First-principles data

crystal & space group & case & experimental value & functional & remark & result \\
\hline
GeNiSi & F$\bar{4}$3m & (001)-plane biaxial strain: +2% & - & DFT-PBE & - & atomic volume 15 Å^3/atom \\
BaFCl & F$\bar{4}$3m & - & BaFCl (P4/nmm): volume = 23.25 Å³/atom (diffraction) & PBE+D3 & - & atomic volume 27 Å^3/atom \\
PtReSe$_4$ & P3m1 & external pressure of 1.5 GPa & - & MS2 & - & electronic density of states near the Fermi level (within about 0.2 eV) 0.531 states/eV per atom; spin polarization around the Fermi energy 80.07 %; maximum local spin moment 0.809 μB \\
NbN & Fm-3m & - & - & DFT (LDA) & - & electronic density of states near the Fermi level (within about 0.2 eV) 0.481 states/eV per atom; average Fermi velocity 8.420 10⁵ m/s \\
YAl4N5 & I4/m & - & - & DFT-PBE & - & B$_0$ 207 GPa \\
GeSc$_2$SeTe$_3$ & Imm2 & (100)-plane biaxial strain: +3% & - & DFT-PBE & - & average electron effective mass 0.50 m₀ \\
NbTaSe2Te2 & P-6m2 & - & - & DFT-PBE & - & electronic density of states near the Fermi level (within about 0.2 eV) 1.004 states/eV per atom \\
IrCuAl$_2$ & P6$_3$mc & - & - & DFT-PBEsol & - & lattice parameter a 4.151 angstrom; c 7.738 angstrom; mass per unit volume 8.907 g/cm^3; average distance from each atom to its closest neighbor 2.495 angstrom; smallest first-neighbour distance of copper 2.549 angstrom; longest Cu–neighbour distance in the first coordination sphere 2.736 angstrom \\
ordered Mg$_{0.2}$Zn$_{0.8}$O & R3m & (0001)-plane biaxial strain: +1.5% & - & DFT-PBE & - & lattice parameter a 3.321 angstrom; c 39.52 angstrom; mass per unit volume 4.829 g/cm^3; average distance from each atom to its closest neighbor 2.007 angstrom; smallest first-neighbour distance of magnesium 1.997 angstrom; longest Mg–neighbour distance in the first coordination sphere 2.005 angstrom \\
TiNbCrN3 & P-3m1 & P-3m1 order with 0% unlike pairs & - & DFT-HSE06 & - & magnetization M 0.4 Bohr magnetons per atom \\
Pt$_6$Ge$_2$Si & P$\bar{6}$ & - & - & DFT-PBE & - & electronic density of states near the Fermi level (within about 0.2 eV) 0.200 states/eV per atom \\
Ga$_5$AlN$_6$ & Cm & (001)-plane biaxial strain: +3% & - & PBE+D3(BJ) & - & hole effective mass (harmonic mean over directions) 0.398 m₀ \\
ordered SrHf$_{0.5}$Ti$_{0.5}$O$_3$ & I4/m & - & - & DFT-PBEsol & - & lattice parameter a 5.601 angstrom; c 8.052 angstrom; mass per unit volume 6.543 g/cm^3; average distance from each atom to its closest neighbor 2.096 angstrom \\
ZrSnO$_4$ & P2/c & - & - & DFT-PBE & - & heat of formation -2.5 eV/atom \\
MoAsBr & P-6m2 & - & - & DFT-PBEsol & doubtful: it includes the strain energy of another functional's geometry & heat of formation 0.0 eV/atom \\
Y$_3$InN$_4$ & Pm$\bar{3}$m & keeping the Sc$_3$InN$_4$ lattice & - & DFT (LDA) & - & average distance from each atom to its closest neighbor 2.240 angstrom; mean bond length between the Y site and its 6 nearest neighbours 2.240 angstrom \\
MnZnC$_2$O$_6$ & R$\bar{3}$ & - & - & DFT-PBE & doubtful: it includes the strain energy of another functional's geometry & heat of formation -1.4 eV/atom \\
InSn & P6$_3$/mmc & (11$\bar{2}$0)-plane biaxial strain: -1% & - & MACE-MPA-0 (machine-learned potential) & without LO-TO splitting & top zone-centre optical mode 118 cm^-1 \\
BaSrW2O8 & I-4 & +2.25% biaxial strain in the (001) plane & - & DFT-PBEsol & - & computed smallest valence-to-conduction band gap at the same k-point 4.461 eV \\
Zn4SSeTe2 & Amm2 & - & - & PBEsol+U & - & hole effective mass (harmonic mean over directions) 0.248 m₀ \\
ordered LiBeAs$_{0.5}$Sb$_{0.5}$ & P$\bar{6}$m2 & - & - & PBE+D3(BJ) & - & heat of formation -0.3 eV/atom \\
Cr3Fe2B & P4132 & - & - & DFT-PBE & - & maximum local spin moment 1.890 μB \\
PdMnTe$_2$Se$_2$ & P2/m & - & - & DFT-PBEsol & - & electronic density of states near the Fermi level (within about 0.2 eV) 0.555 states/eV per atom; spin polarization around the Fermi energy -28.80 %; maximum local spin moment 2.650 μB \\
Ba$_2$ZrSnO$_6$ & P4/mmm & under biaxial strain of +2.4% in the (110) plane, other dimensions fixed & - & DFT-PBEsol & without LO-TO splitting & top zone-centre optical mode 712 cm^-1 \\
lithium alanate & P$\bar{4}$3m & (110)-plane biaxial strain: -0.75% & - & MACE-MPA-0 (machine-learned potential) & - & E(ε) − E(0) 0.104 meV per atom; mean in-plane normal stress in the tension-positive convention -0.192 GPa \\
Cs$_2$SnBr$_3$I$_3$ & R3m & - & - & TPSS & - & atomic volume 46 Å^3/atom \\
HAlO2 & Cm & on the lattice of HCrO2 & - & DFT-PBEsol & - & average distance from each atom to its closest neighbor 1.373 angstrom; mean bond length between the Al site and its 6 nearest neighbours 1.947 angstrom \\
Pt$_2$PdNiSi$_4$ & Pm & - & - & DFT-r2SCAN & doubtful: it includes the strain energy of another functional's geometry & heat of formation -0.6 eV/atom \\
Pt5Ni3Ge2Si6 & Pm & - & - & DFT-PBE & - & electronic density of states near the Fermi level (within about 0.4 eV) 0.282 states/eV per atom \\
ZrSSe & P3m1 & - & - & r2SCAN+rVV10 & - & atomic volume 24 Å^3/atom \\
ilmenite-type manganese metastannate & R$\bar{3}$ & - & volume = 12.02 Å³/atom (diffraction) & DFT-PBEsol & - & atomic volume 12 Å^3/atom \\
zinc blende ZnTe & - & under biaxial strain of -3% in the (110) plane, other dimensions fixed & - & DFT (LDA) & - & E(ε) − E(0) 21.85 meV per atom; mean in-plane normal stress in the tension-positive convention -4.519 GPa \\